Cu2ZnGeTe2S2 (Fmm2) / SevenNet-0 (machine-learned potential) / transverse acoustic velocity vT in polycrystalline form: 1.522 km s⁻¹ / θD from elastic constants: 179.5 K
Sc3Te2S2 (C2/m) / DFT-LDA (remark: doubtful: it includes the strain energy of another functional's geometry) / ΔHf: -1.7 eV/atom
Al3GaSi2O10 (Pnn2) / HSE (remark: doubtful: it includes the strain energy of another functional's geometry) / excess enthalpy over a mechanical mixture of Pnnm Al2SiO5 and Pnnm Ga2SiO5: 2.771 meV atom⁻¹
strontium iron oxide Sr3Fe2O5 (Immm) / r²SCAN / length of lattice vector a: 3.537 Å / b-axis lattice constant: 3.931 Å / lattice parameter c: 20.66 Å / ρ: 5.256 g/cm^3 / avg. NN distance rNN: 2.148 Å / shortest Fe–neighbor distance in the first coordination shell: 1.966 Å; vs measured: a = 3.517, b = 3.954, c = 20.917 Å (synchrotron powder X-ray diffraction, on the paper's own axes)
BaCO3 (Ama2) / GGA-PBEsol (remark: without LO-TO splitting) / ω_max(Γ): 1511 1/cm; vs measured: BaCO3 (Pnma): highest zone-centre phonon = 1520 cm⁻¹ (unpolarised Raman)
cubic perovskite MgCsCl3 / r²SCAN / highest phonon frequency at q = 0 for the cell used in the calculation: 272.6 1/cm
Ba2H2BrI (P4mm) / HSE / V/N: 28 A^3/atom
Ba-Sr-Au-Bi compound BaSrAuBi (F-43m) / GGA-PBEsol / bulk elastic modulus: 38 GPa
ZrAu4Zn3 (P4/mmm) / r²SCAN / average DOS within approximately ±0.2 eV of the Fermi level: 0.471 states/eV per atom
MgCdSi2P4 (I-4), +2.4% biaxial strain in the (001) plane / HISS (remark: without LO-TO splitting) / ω_max(Γ): 504 1/cm
mercury bismuth fluoride HgBi2F8 (C2/m) / SevenNet-l3i5 (machine-learned potential) / bulk elastic modulus: 18 GPa
Zn4Au4Y2CaSr (C2/m), -2.4% biaxial strain parallel to (001) / HISS / V/N: 22 A^3/atom
hafnium tungsten silicide HfW2Si6 (C222) / PET-OMat-S (machine-learned potential) / GH: 120.3 GPa / E_Hill: 296.6 GPa / Poisson's ratio (Voigt–Reuss–Hill average): 0.233 / polycrystalline P-wave velocity: 6.137 km s⁻¹ / transverse acoustic velocity vT in polycrystalline form: 3.620 km s⁻¹ / θD from elastic constants: 491.2 K
TiPd5P (P4/mmm) / PET-OMat-S (machine-learned potential) / lowest optical-branch frequency at the BZ center (negative for an imaginary mode): 94.07 1/cm
Y2SiS (P4/mmm), in the unit cell of Y2SiSe / DFT-LDA / average DOS within approximately ±0.2 eV of the Fermi level: 0.210 states/eV per atom / average electron speed at the Fermi level: 5.585 10⁵ m/s
fcc Ca (Fm-3m) / OFR2 / average DOS within approximately ±0.2 eV of the Fermi level: 1.246 states/eV per atom / average electron speed at the Fermi level: 4.312 10⁵ m/s
CdHg4S3Se2 (I4mm) / r2SCAN+SOC / V/N: 22 A^3/atom
indium aluminum nitride InAl5N6 (P31m) / PET-OMAD-S (machine-learned potential) / GH: 103.5 GPa / E_Hill: 261.9 GPa / elastic stiffness constant C11: 338.1 GPa / elastic stiffness constant C12: 125.3 GPa / elastic stiffness constant C13: 102.4 GPa / elastic stiffness constant C33: 336.9 GPa
ordered ZnSe0.5Te0.5 (P3m1) / DFT-LDA / ΔHf: -0.5 eV/atom
In2CdGeN4 (I-42m) / r²SCAN / electron band mass: 0.06 m0
niobium selenide NbSe4 (P4/mcc) / GGA-PBEsol / elastic stiffness constant C33: 134.1 GPa / elastic stiffness constant C44: 26.55 GPa / Poisson's ratio (Voigt–Reuss–Hill average): 0.225 / polycrystalline P-wave velocity: 4.141 km s⁻¹ / transverse acoustic velocity vT in polycrystalline form: 2.466 km s⁻¹ / θD from elastic constants: 290.0 K
lanthanum iridium phosphide LaIr2P2 (I4/mmm), at 6 gigapascals / HSE / lowest optical-branch frequency at the BZ center (negative for an imaginary mode): 87.40 1/cm
O (P42/mnm) / DFT-LDA (remark: without LO-TO splitting) / ω_max(Γ): 1585 1/cm
HgAu2ZnGa (P3m1) / BEEF-vdW / V/N: 22 A^3/atom